Simulation summary

* CdMg5O6 (Cmmm), at 5 GPa: PBEsol V/N 9.9 A^3/atom
* HgSe2 (Pa-3): PBEsol (remark: doubtful) V/N 25.1 A^3/atom
* RuTiW2O8 (Cm): MACE-MPA-0 (machine-learned potential) V/N 12.6 A^3/atom
* HgInO (P4/mmm): SevenNet-l3i5 (machine-learned potential) (remark: doubtful: it relaxed to a cell whose proportions differ from the given one's by over 8%) V/N 18.9 A^3/atom
* fcc Co: WC V/N 10.5 A^3/atom; vs experimental value: volume = 11.13 Å³/atom (291 K, diffraction)
* Ge2BiSbTe5 (Cm): PBEsol V/N 30.5 A^3/atom
* K2As2SnS6 (P-3): SevenNet-0 (machine-learned potential) (remark: doubtful) V/N 27.4 A^3/atom; vs experimental value: volume = 25.59 Å³/atom (293 K, diffraction)
* FeB-type ZrSi, -0.8% biaxial strain in the (001) plane: PBEsol V/N 17.1 A^3/atom; vs experimental value: unstrained ZrSi (Pnma): volume = 17.41 Å³/atom (diffraction)
* LiFeAs (P4/nmm), spins alternating (110) planes: PBE V/N 14.8 A^3/atom; vs experimental value: LiFeAs (P4/nmm): volume = 14.94 Å³/atom (100 K, diffraction)
* ZrPbO3 (Amm2), +3% biaxial strain in the (001) plane: PBEsol V/N 14.9 A^3/atom; vs experimental value: unstrained ZrPbO3 (Amm2): volume = 14.36 Å³/atom (diffraction)
* TaSiC2 (P3m1): PET-OMAD-S (machine-learned potential) V/N 12.2 A^3/atom
* ordered Sn0.5Ge0.5 (P6_3mc): PBEsol V/N 29.1 A^3/atom
* Zn8S7Se (P3m1), +3% uniaxial strain along [0001]: Stillinger-Weber (force field) V/N 20.4 A^3/atom
* Sc7CCl12 (R-3), at 8 GPa: PET-OMAD-S (machine-learned potential) V/N 17.9 A^3/atom
* Ca2N (R-3m), at 4.5 GPa: PET-OMAD-S (machine-learned potential) V/N 21.0 A^3/atom; vs experimental value: Ca2N (R-3m) at ambient pressure: volume = 24.02 Å³/atom (298 K, diffraction)
* ZnBiF6 (R-3), +2.4% uniaxial strain along [0001]: PBEsol V/N 16.1 A^3/atom